Calculated properties

We ran MACE-MPA-0+D3(BJ) (machine-learned potential) on NaLaAu4O8 (I-4) (remark: without LO-TO splitting) and found that its highest optical phonon frequency at Γ is 600 cm⁻¹. When GeSiO4 (Cmmm) (uniaxial [100] strain of +1.2%) is calculated with PBEsol, the cell volume per atom is 8.7 Å³ per atom. When CuPt-ordered InGaSb2 is calculated with PBEsol, the cell volume per atom is 31.6 Å³ per atom. When an ultrathin sheet of MoSeTe is calculated with PBEsol, the theoretical band gap is 1.35 eV. When Ir4GeSi3 (Pm) is calculated with PBEsol, the cell volume per atom is 14.4 Å³ per atom. We ran B3LYP on Ge3SSe2 (P-3m1) (external pressure of 3 GPa) (remark: doubtful: the step to a band edge, which was taken from another method's bands, may not hold here) and found that its theoretical band gap is 0.00 eV. When Al4PAs3 (Pmm2) is calculated with SevenNet-l3i5 (machine-learned potential), the VRH shear modulus G is 33.16 GPa, the Young's modulus (Voigt–Reuss–Hill average) is 86.24 GPa, the polycrystalline Poisson's ratio ν (Hill average) is 0.300, the hardness (Vickers, empirical estimate) is 5.008 GPa, the polycrystalline P-wave velocity is 5.914 km/s and the S-wave velocity of the polycrystalline material is 3.159 km/s. When Ca3SnSe4 (Pmmm) is calculated with PBEsol, the lowest zone-centre optic mode frequency (negative when imaginary) is 61.37 cm⁻¹. Experimentally, unstrained Te (trigonal, P3121) has a highest zone-centre phonon of 140 cm⁻¹ (300 K, Raman scattering). When trigonal Te (P3121) (biaxially strained by +1.5% in the (0001) plane) is calculated with LDA (remark: without LO-TO splitting), the highest optical phonon frequency at Γ is 126 cm⁻¹. When Fe6PtNi (P4/mmm) is calculated with MACE-MPA-0 (machine-learned potential) (remark: without LO-TO splitting), the highest optical phonon frequency at Γ is 258 cm⁻¹. We ran PBE on Hf8O13 (R-3) (biaxially strained by +1.6% in the (10-10) plane) and found that its cell parameter along the c axis is 15.18 Å, its mass per unit volume is 9.001 g/cc, its mean nearest-neighbour (NN) spacing is 2.096 Å, its smallest first-neighbour distance of hafnium is 2.003 Å, its first-shell Hf bond distance (max.) is 2.255 Å and its out-of-plane strain ε⊥ for the (10-10) orientation is -1.591 %. When SnSiO4 (P21/c) is calculated with r2SCAN, the heat of formation is -2.31 eV/atom. We ran LDA on Ca2SnSb (Amm2) (+2.4% biaxial strain in the (010) plane) and found that its density of states within about 0.2 eV of the Fermi energy is 0.604 states/eV per atom, its mean Fermi speed is 4.865 10⁵ m/s and its ⟨σ∥⟩ (tension positive) is 1.875 GPa. We ran MACE-MPA-0 (machine-learned potential) on Au4VO4 (I-42m) (uniaxial [001] strain of +3%) and found that its cell volume per atom is 16.2 Å³ per atom. When YLuGaN3 (P3m1) is calculated with PET-OMAD-S (machine-learned potential) (remark: without LO-TO splitting), the highest optical phonon frequency at Γ is 573 cm⁻¹. When HfNb3Si4 (Pmmm) (external pressure of 12 GPa) is calculated with LDA (VWN), the density of states within about 0.2 eV of the Fermi energy is 0.475 states/eV per atom.